When β-As2Te3 in R-3m (temperature: 600, doping: 20) is calculated with r2SCAN, the two-signed Seebeck coefficient at 600 K is 20 μV K⁻¹.

When bixbyite-type Cr2O3 is calculated with r²SCAN+U, the crystallographic density D_x is 5.03 g/cm^3. Experiment gives Cr2O3 (corundum, R-3c) a density of 5.225 g/cm³ (298 K, X-ray density).

When ordered Hf0.5Ti0.5F4 in Amm2 is calculated with rev-vdW-DF2, the formation enthalpy is -3.58 eV/atom.

When SrAlF5 in I4/m is calculated with r2SCAN (remark: without LO-TO splitting), the highest phonon wavenumber at q = 0 (without LO–TO splitting) is 720 cm-1.

We ran r2SCAN on La2YbSi2Te2 in P-3m1 and found that its formation enthalpy is -1.38 eV/atom.

We ran r2SCAN on MgTl3 in Imm2 and found that its net magnetization is 0.00 μB/atom.

When Li2CaSiO4 in I-42m is calculated with HSE06, the computed minimum direct energy gap is 7.72 eV.

We ran r2SCAN on InTiNbO6 in P42 and found that its crystallographic density D_x is 5.54 g/cm^3, its decomposition energy (negative if stable) is 48 meV atom⁻¹ and its crystal binding energy relative to isolated atoms is 6.13 eV/atom.

We ran r²SCAN, for the best-conducting or the mean polarisation on Pd3Te2 in Cmcm and found that its lowest plasmon energy for the most conductive or the average polarisation is 16.37 eV.

When CaIrSn2 in Cmcm is calculated with r²SCAN, for the best-conducting or the mean polarisation, the lowest plasmon energy for the most conductive or the average polarisation is 15.48 eV.

When ZrMoB2 in Amm2 is calculated with r2SCAN, the crystallographic density D_x is 7.40 g/cm^3, the crystal binding energy relative to isolated atoms is 6.64 eV/atom and the D(E_F) is 0.147 per eV per atom.

When TaNbS in P4/nmm (wavelength: 633, thickness: 10) is calculated with r2SCAN, the chroma C* is 6, the integrated solar absorptance A_sol of an optically flat surface is 40 %, the T_vis (daylight, 10 nm thick film) is 24 %, the hyperbolic bandwidth is 0.00 eV and the difference in %R between polarizations (λ = 633 nm) is 13 points.

When KSnSb in P63mc is calculated with r²SCAN+rVV10, the computed Kane energy parameter of the lowest vertical band-to-band transition is 1.64 eV.

We ran r2SCAN on Ba7B16O31 in C2 (remark: without LO-TO splitting) and found that its highest phonon wavenumber at q = 0 (without LO–TO splitting) is 1565 cm-1.

We ran r2SCAN on K2TaSbO6 in R3 and found that its average volume per atom is 15.4 Å3/atom.

When Ca3B2N4 in Pm-3m is calculated with r2SCAN, the average volume per atom is 14.1 Å3/atom.

When GaSe in C2/m is calculated with r²SCAN+rVV10, the crystallographic density D_x is 4.53 g/cm^3, the decomposition energy (negative if stable) is 34 meV atom⁻¹ and the crystal binding energy relative to isolated atoms is 3.51 eV/atom. Experimentally, GaSe (phase not stated) has a density of 5.03 g/cm³ (298 K).

We ran r2SCAN on Ba2ZrN2Cl2 in I4/mmm and found that its ε_∞ is 5.78.

We ran r²SCAN+rVV10 on ScInS2Cl2 in Pmm2 and found that its formation enthalpy is -1.68 eV/atom.

When TlBiSe2 in R-3m is calculated with r2SCAN, the formation enthalpy is -0.51 eV/atom.

When Re3SnAs6 in Cmce is calculated with r²SCANh, the computed minimum direct energy gap is 1.40 eV and the crystallographic density D_x is 10.86 g/cm^3.

We ran r2SCAN on La2MnGaO6 in C2/m and found that its formation enthalpy is -2.96 eV/atom.

When CsCl-type TlI is calculated with r2SCAN, the ε_∞ is 6.46. Experimentally, TlI (Cmcm) has an electronic permittivity of 7.7 (square of refractive index, labelled sodium D line).

We ran r²SCAN+rVV10 on La2YGa in P4/mmm and found that its crystallographic density D_x is 6.42 g/cm^3, its decomposition energy (negative if stable) is 109 meV atom⁻¹, its crystal binding energy relative to isolated atoms is 4.25 eV/atom and its D(E_F) is 0.93 per eV per atom.

When K2SnAs2S6 in P-3 is calculated with HSE06, the computed E_gap is 1.83 eV. Experiment gives K2SnAs2S6 (P-3) a band gap of 1.89 eV (powder, diffuse reflectance).

We ran r2SCAN on CaRu2P2 in I4/mmm and found that its ρ_el-ph (T = 300 K, lowest-resistivity direction) is 16.57 micro-ohm cm, its maximum-to-minimum directional resistivity ratio is 1.32, its phonon-limited resistivity at 77 K from the Ziman formula (r2SCAN) is 2.86 micro-ohm cm, its phonon-limited temperature coefficient of resistivity α (r2SCAN, 300 K) is 0.379 % per K, its r2SCAN Drude scattering time τ at 300 K is 14.1 fs and its Drude plasma frequency calculated with r2SCAN is 4.20 eV.

We ran r2SCAN on Y2Re3Ir in P63/mmc and found that its average volume per atom is 18.3 Å3/atom.

When L12 YAl3 is calculated with anisotropic Eliashberg theory in PBEsol, the T_c (aniso. Eliashberg) is 0.0 K.

When Sn2Re6Se11 in R-3c is calculated with r2SCAN, the crystallographic density D_x is 8.52 g/cm^3, the decomposition energy (negative if stable) is 6 meV atom⁻¹ and the crystal binding energy relative to isolated atoms is 4.56 eV/atom.

When Na2P2O3S3 in P1 is calculated with r²SCAN+rVV10, the formation enthalpy is -1.52 eV/atom.

We ran derived from HSE06 and from r²SCAN's bands with HSE06's correction to the gap (with spin-orbit coupling) on CuBSe2 in P-4m2 (temperature: 300, carriers: holes, doping: 19) and found that its computed band gap in the presence of spin-orbit coupling is 1.27 eV.

We ran a calculation of effective masses (r²SCAN on HSE06's structure, without spin-orbit coupling) on TlCuO in Cmcm and found that its direction-averaged hole mass is 1.566 mₑ, its conduction-band density of states effective mass is 0.437 mₑ, its lightest principal electron mass is 0.145 mₑ, its electron effective mass in the heaviest direction is 0.753 mₑ, its energy separation to the next conduction band at the CBM is 2.04 eV and its hole DOS mass is 4.92 mₑ.